DFT results

Calculations on Pb2SiSe4 (P21/c) (+1.5% (001) biaxial strain, out-of-plane dimension fixed) with DFT (PBEsol) yield an E_strain of 1.221 meV/atom and a mean biaxial stress (tension positive) of 0.506 GPa.

With DFT (PBE), we obtain for ScAlO3 (R3c) (at 2.5 GPa) a cell volume per atom of 9.9 Å³/atom. Experiment gives ScAlO3 (Pnma) at ambient pressure a volume of 9.30 Å³/atom (293 K, diffraction).

Calculations on TiMoN2 (P-3m1) (at 15 GPa) with LAK yield an electronic DOS in a window of about ±0.2 eV centered on the Fermi energy of 0.254 states/eV per atom.

With DFT (PBEsol), we obtain for MgCoO2 (magnesium cobalt oxide) (Pmc21) (-0.75% biaxial strain parallel to (001)) a largest local magnetic moment (spin contribution) of 2.276 Bohr magnetons, an E_strain of 0.787 meV/atom and a mean biaxial stress (tension positive) of -1.325 GPa.